DFT results

Compound; Symmetry; System; expt.; Theory; Remark; Result
ordered In0.25Ga0.75As; Amm2, No. 38; -; In0.25Ga0.75As (alloy, F-43m): band gap 1.18 eV (film, strained on GaAs, optical measurement); PBE0; -; "theoretical widest gap near the Fermi level 1.400 eV; theoretical gap between filled and empty levels 1.400 eV"
ordered ZnSe0.5Te0.5; P3m1, No. 156; neutral vacant Te site (VTe) (site 2 of 3), 36-atom cell, from the pure elements; -; PBEsol; doubtful: it includes the strain energy of another functional's geometry; formation energy 3.12 eV
CdI2-type tin diselenide; -; two-dimensional structure, 4 layers; -; vdW-DF-cx; -; ionization energy 5.95 eV
PdAs2 (palladium diarsenide); Pa-3, No. 205; -; -; PBEsol; -; formation energy -0.34 eV per atom
BiSb3Se4Te2; -; neutral vacant Se site (VSe) (site 3 of 4) in a sheet, 20-atom cell; -; HSE06@PBE; -; ionization energy 5.06 eV
ordered Al0.25Ga0.75As; Cm, No. 8; -; -; SCAN; doubtful: it includes the strain energy of another functional's geometry; formation energy -0.42 eV per atom
Sc3AlN4; I4/mmm; Ti substituting for Sc (site 2 of 2), 1 in 12; -; revTPSS; doubtful: it includes the strain energy of another functional's geometry; substitution energy 0.50 eV
MoSSe; P63mc, No. 186; two-dimensional structure, 2 layers; -; PBE+D3(BJ); -; cleavage energy 0.61 J/m²
PbMgLi2(0001) surface; P63/mmc, No. 194; 4.3 Å film; -; r2SCAN+D3(BJ); -; ionization energy 2.81 eV
2H-SiC; P63mc; (10-10) surface, 13.4 Å film, hydrogen-capped; -; optB88-vdW; -; ionization energy 5.04 eV
HfZr3; P-6m2; (11-20) surface, 6.4 Å film; -; PBEsol; -; surface energy 1.89 J/m²
HgTe (mercury telluride); F-43m, No. 216; (110) face, 6.9 Å film; -; PBE; doubtful: it includes the strain energy of another functional's geometry; surface energy 0.12 J/m²
LuRbSe2; R-3m, No. 166; Cs substitutional on Rb (CsRb), 1 in 7; -; HSEsol; -; "theoretical widest gap near the Fermi level 2.859 eV; theoretical gap between filled and empty levels 2.859 eV"
ordered ZnS0.5Se0.5(10-10) surface; P63mc, No. 186; 10.1 Å film; -; PBEsol; -; electron affinity 3.93 eV
AlAg3; Pmmn, No. 59; -; -; PET-OMat-S (machine-learned potential); -; volume 17.1 Å³ per atom
CuAu-I ordered In0.5Ga0.5As; P-4m2, No. 115; Si substitutional on As (SiAs), 1 in 16; -; PET-OMAD-S (machine-learned potential); -; substitution energy 1.13 eV
ordered W0.4Mo0.6(010) surface; Fmmm, No. 69; 4.4 Å film; -; PBEsol; -; density of states within about 0.2 eV of the Fermi level 1.082 states/eV per atom
SnTiTe4; P2/m, No. 10; neutral Ti antisite on the Sn site (TiSn), 24-atom cell, from the pure elements; -; MACE-MPA-0 (machine-learned potential); doubtful: it includes the strain energy of another functional's geometry; formation energy -1.58 eV
AuRbI3; C2/m, No. 12; -; volume 40.85 Å³/atom (295 K, diffraction); PBEsol; -; volume 39.1 Å³ per atom
Cd5Cu2; P63/mmc, No. 194; neutral H in an interstitial position (H_i), 28-atom cell; -; PBE; -; density of states within about 0.4 eV of the Fermi level 0.238 states/eV per atom
In2GaAlO6; P-6m2; neutral O vacancy (next to 1 Al), 30-atom cell, from the pure elements; -; SevenNet-0 (machine-learned potential); -; formation energy 4.50 eV
Ge (germanium); -; (001) face, 13.0 Å film, hydrogen-capped; -; PET-OMat-S (machine-learned potential); -; surface energy relative to the bulk and H2 molecules 0.475 J/m²
WMo2C3; P-6m2; -; -; r2SCAN; -; density of states within about 0.4 eV of the Fermi level 0.188 states/eV per atom
ordered CrI0.5Br2.5; -; two-dimensional structure; -; r2SCAN; doubtful: it includes the strain energy of another functional's geometry; formation energy -1.13 eV per atom